How well do first-principles methods describe CrNiAs (P-62m)?

Net moment
- calculated, revPBE: 1.048 μB/atom
- calculated, PBEsol: 0.938 μB/atom
- calculated, PBE: 0.993 μB/atom
- calculated, r²SCAN+rVV10: 1.047 μB/atom
- calculated, LDA: 0.419 μB/atom
- calculated, r2SCAN: 1.05 μB/atom
- calculated, AM05: 0.981 μB/atom
- calculated, LAK: 1.047 μB/atom
- lab: 0.37 μB/atom (at 4.2 K, from magnetisation, by an Arrott plot, on a polycrystal)